First-principles data

KHg4Bi3 (P4/mmm), -4.5% biaxial strain in the (001) plane by OFR2 (remark: doubtful) -> density of states within about 0.2 eV of the Fermi level 0.481 states/eV per atom
PbGeTe6 (P4/mmm), +1.6% biaxial strain in the (110) plane by DFT (r2SCAN) -> lattice constant a 6.306 Å, lattice constant c 6.467 Å, density 6.755 g/cm³, mean distance to the nearest neighbour 3.153 Å, shortest distance from Te to its first shell of neighbours 3.153 Å, longest distance from Te to its first shell of neighbours 3.234 Å
Y2ScAlN4 (C2/m, No. 12), +1% uniaxial strain along [010] by DFT-PBEsol -> lattice constant a 10.67 Å, lattice constant b 3.269 Å, lattice constant c 5.637 Å, density 5.240 g/cm³, mean distance to the nearest neighbour 2.251 Å, shortest distance from Y to its first shell of neighbours 2.347 Å
Hf6PtSn (R-3) by r²SCAN-L -> density of states within about 0.4 eV of the Fermi level 0.950 states/eV per atom
ScAgSe2 (P3m1, No. 156) by hybrid DFT (HSE06) -> computed band gap 2.10 eV
zircon-type ScVO4 (I4_1/amd, No. 141), +1% biaxial strain in the (001) plane by hybrid DFT (HSE06) -> computed smallest direct gap 4.258 eV, energy relative to the unstrained cell 1.757 meV/atom, mean in-plane stress, positive in tension 2.616 GPa; vs experiment: unstrained ScVO4 (I41/amd): optical gap 3.49 eV (77 K, lowest band of the luminescence excitation spectrum)
C5N4 (R3c, No. 161) by mTASK -> onset of strong absorption (10 per μm) 7.712 eV, reflectance at 589 nm 5.306 %, refractive index at 589 nm 1.599, extinction coefficient at 589 nm 0.000, refractive index at 193 nm 1.913, extinction coefficient at 193 nm 0.000
C10H2F4O2Te (P-1, No. 2) by HSE06+D3 -> mean electron effective mass 1.12 m_e
Rb2CdGe (Cmcm), on the lattice of Rb2CdPb by hybrid DFT (HSE06) (remark: doubtful: the gap is so narrow that the bands may be crossed or inverted) -> computed band gap 0.09 eV
Hf3TiS4Se4 (P-3m1, No. 164), +1.5% biaxial strain in the (0001) plane, other dimensions held by r²SCAN+D3(BJ) -> energy relative to the unstrained cell 4.692 meV/atom, mean in-plane stress, positive in tension 2.340 GPa
PbZn2O3 (Immm) by DFT-PBEsol -> elastic Debye temperature 339.3 K
Zn2AlNO2 (Cmc2_1, No. 36) by DFT-PBEsol -> lattice constant a 9.476 Å, lattice constant b 5.530 Å, lattice constant c 5.177 Å, density 4.988 g/cm³, mean distance to the nearest neighbour 1.866 Å